Simulation summary

* AuSrBaGe3 [Fmmm]: DFT (r2SCAN) elastic stiffness constant C44 24.7 GPa, elastic stiffness constant C55 47.4 GPa, elastic stiffness constant C66 32.9 GPa
* Pt4CaGe12 [Im-3]: DFT (r2SCAN) real part of the dielectric function at 633 nm -0.05, optical dielectric constant (imaginary part, 633 nm) 12
* MgRbCs2H5 [Immm]: hybrid DFT (HSE06) calculated bandgap 3.09 eV
* MoNb2Ge6 [C222]: DFT (r2SCAN) elastic stiffness constant C44 119 GPa, elastic stiffness constant C55 118 GPa, elastic stiffness constant C66 115 GPa
* Ga5AgMg4 [P4/mmm]: DFT (r2SCAN) mean atoms-in-molecules (AIM) charge on Mg 1.52 e, mean atoms-in-molecules (AIM) charge on Ag -0.19 e, mean atoms-in-molecules (AIM) charge on Ga -1.18 e
* In2IrRh [Pmmm]: hybrid DFT (HSE06) calculated bandgap 0.00 eV
* GaAuCa4 [C2/c]: DFT (r2SCAN) unscreened Drude plasma frequency ħω_p 2.95 eV, lowest bare plasma energy over all polarisations 2.31 eV, lowest plasmon excitation energy 3.99 eV, width of the transparent region above the plasmon frequency 0.00 eV, localised surface plasmon Q factor (−ε_1/ε_2) for 633 nm light 1.1, opaque-surface solar absorptance α_sol 33 %
* CaCuP [P-6m2]: hybrid DFT (HSE06) calculated bandgap 0.00 eV; vs expt.: CaCuP (hexagonal, planar Cu-P sheets, P63/mmc): optical gap = 2.5 eV (film, optical transmission and reflection)